First-principles data

Within PBEsol, a PtPdGeSi(100) slab (#31) (3.6 Å slab) is found to have an E_vac − EF of 4.8 eV.

a TaNb₂N₃(101̄0) slab (#189) (4.5 Å slab) was studied in r2SCAN+rVV10 (remark: doubtful: it includes the strain energy of another functional's geometry), where its γ_surf equals 3.1 J m-2.

Within LDA, the V_{Sn}⁰ defect in La₅Sn₃ (#193) (La-rich limit, 32-atom supercell) (remark: doubtful: it includes the strain energy of another functional's geometry) is found to have an E_form of 1.4 eV.

Within PBEsol, the V_{C}⁰ defect in Nb₂AlC MAX phase (supercell size: 32 atoms) is found to have a DOS within ~0.4 eV of EF of 0.431 states/eV per atom.

Zn₃Ge (#139) was studied in PET-OMat-S (machine-learned potential), where its enthalpy of formation equals 0.1 eV/atom.

a Ni₂AuSn(110) slab (#225) (6.5 Å slab) was studied in PBE, where its DOS within ~0.2 eV of EF equals 0.618 states/eV per atom.

Within r²SCAN, the (11-20) surface of IrCu (R-3m) (5.3 Å film) is found to have a γ_surf of 2.5 J m-2.

The Oᵢ⁰ defect in Zr₂CO (#123) (supercell size: 32 atoms) was studied in r²SCAN, where its DOS within ~0.4 eV of EF equals 0.303 states/eV per atom.

Within r²SCAN, Mg3ZnCl8 (P1) (remark: doubtful) is found to have a hole conductivity effective mass (directional harmonic mean) of 2.121 m₀.

Sb2S3 (C2/m) was studied in PET-OMAD-S+D3(BJ) (machine-learned potential) (remark: doubtful: it relaxed to a cell whose proportions differ from the given one's by over 8%), where its enthalpy of formation equals -0.4 eV/atom. Measurements on Sb2S3 (amorphous) find a formation enthalpy of -147.3 kJ/mol (298 K, orange).

The (010) face of petříčekite (copper diselenide) (15.3 Å slab) was studied in PBEsol, where its mean nearest-neighbor separation equals 2.404 Å, its distance between the top and bottom atomic planes of the slab equals 13.72 Å and its smallest interatomic separation equals 2.346 Å.

Within vdW-DF-C09, Sr₂TiSnO₆ (#123) is found to have an enthalpy of formation of -3.0 eV/atom.

The Ga_{Mg} defect in magnesium oxide (#136) (1 out of 16) was studied in LDA, where its substitution energy equals 3.0 eV.

A sheet of 1T-TiTe2 (P-3m1) (2 layers) was studied in PBE+D3(BJ), where its cleavage energy Ecl equals 0.7 J m-2.

The (111) surface of Pd (Fm-3m) (9.1 Å film) was studied in PBEsol, where its calculated E_gap equals 0.0 eV. In experiments on bulk Pd (Fm-3m), the band gap is 0 eV (a metal, no gap).

The C_{N} defect in InGaAl₂N₄ (#111) (1 out of 16) was studied in PBE0@PBE (remark: doubtful), where its calculated widest DOS gap near the Fermi level EF equals 1.760 eV and its calculated electronic gap between occupied and empty levels equals 1.760 eV.

Within PBEsol, the V_{S}⁰ defect (site 1 of 2) in Ge₆S₂SeTe₃ (#1) (supercell size: 24 atoms) is found to have a mean outward displacement of first-shell atoms from the defect site of -0.042 Å and a largest displacement magnitude among host-lattice atoms of 0.756 Å.

a GeSi₂N₄(010) slab (#11) (5.9 Å slab) was studied in PBE (remark: doubtful: it includes the strain energy of another functional's geometry), where its γ_surf equals 2.4 J m-2.

Within PBEsol, the (100) surface of Na5Cl3Br2 (C2/m) (9.1 Å film) is found to have a mean nearest-neighbor separation of 2.755 Å, a distance between the top and bottom atomic planes of the slab of 8.482 Å and a smallest interatomic separation of 2.668 Å.

As substituting for P in Zn2PBr (P3m1) (1 in 9) was studied in PBE, where its substitution energy equals 0.2 eV.

The (010) surface of Ru2Pt (Immm) (5.7 Å film) was studied in r²SCAN, where its γ_surf equals 3.0 J m-2.

Within PBE, the C_{B} defect in rhodium monoboride (#194) (1 out of 16) (remark: doubtful: it includes the strain energy of another functional's geometry) is found to have a substitution energy of 2.6 eV.

Within PBE, ordered Sr₀.₅Ba₀.₅H₂ (#123) is found to have a cell length a of 4.297 Å and a c of 6.142 Å.

A neutral V vacancy in alpha-V2O5 (Pmmn) (28-atom cell) was studied in PBEsol, where its net spin magnetisation per cell equals 1 Bohr magnetons and its largest local spin magnetic moment μ_spin equals 0.333 Bohr magnetons.

Within PBEsol, the (11-20) surface of LaYO3 (P3m1) (7.6 Å film) is found to have a conduction band minimum below the vacuum level of 1.3 eV.

vacancy-ordered double perovskite cesium tellurium chloride (#225) was studied in GW (G0W0@PBEsol), where its calculated E_gap equals 4.5 eV. Measurements on Cs2TeCl6 (Fm-3m) find an optical gap of 3.15 eV (powder, 300 K, UV-vis absorption).

Within HSE06@PBE, an ordered Mg₀.₅Zn₀.₅O(010) slab (#59) (8.5 Å slab) is found to have a calculated E_gap of 4.0 eV. In the lab, Mg0.5Zn0.5O (alloy) shows a band gap of 4.5 eV (film, metastable solid solution).

ordered In₀.₂Ga₀.₈Sb (#160) was studied in PET-OMat-S (machine-learned potential), where its mean atomic volume equals 31 Å³ per atom.

Within PBE, LaZn2InAs (P4/nmm) is found to have a calculated E_gap of 0.0 eV.

Sn₂Ge₃Se₂TeS₂ (#8) was studied in PBEsol, where its average distance d_avg from Te to the 6 nearest atoms equals 2.989 Å and its average distance d_avg from S to the 6 nearest atoms equals 2.904 Å.

Ti₈CN₃ (#21) was studied in PBEsol, where its mean atomic volume equals 13 Å³ per atom.

Within r²SCAN, the (100) surface of Hf3TiNb2N6 (C2/m) (13.4 Å film) is found to have an E_vac − EF of 2.4 eV.